Simulation summary

LSAO (I4mm)
functional: DFT (PBEsol)
lattice parameter a: 3.756 Å
unit-cell parameter c: 12.42 Å

boron monophosphide, (110) surface slab, about 10 Å thick
functional: DFT (PBEsol)
lattice parameter a: 3.196 Å
lattice parameter b: 4.521 Å
mean nearest-neighbour (NN) spacing: 1.924 Å
thickness excluding van der Waals radii: 8.263 Å

kotulskite (palladium monotelluride)
functional: DFT (PBEsol)
lattice parameter a: 4.177 Å
unit-cell parameter c: 5.623 Å
expt.: a = 4.152, c = 5.672 Å (powder XRD)

WCo (P-6m2), (11-20) surface, 6.7 Å film
functional: RPBE
DOS within ~0.2 eV of E_F: 1.401 states/eV per atom
spin polarization near E_F: -18.57 %
maximum atom-resolved spin moment: 0.975 μ_B

(010) VTiSi4 surface (Amm2), 5.2 Å film
functional: PET-OMAD-S (machine-learned potential)
surface energy per unit area: 2.10 J/m²

(11-20) AlGaP2 surface (P3m1), 9.7 Å film
functional: revPBE+D3
electron affinity: 3.82 eV

PbSn3O4, neutral Pb-site vacancy (V_Pb) in a sheet, 32-atom cell
functional: DFT (PBEsol)
remark: doubtful
IP: 5.16 eV

15R-zinc(II) sulfide (R3m), Zn-site Ga (Ga_Zn) (site 3 of 5), 20% Ga
functional: DFT (PBEsol)
lattice parameter a: 3.882 Å
mean dopant–neighbour distance over the 4 closest atoms: 2.362 Å
lattice volume change on a per-atom basis: 4.057 %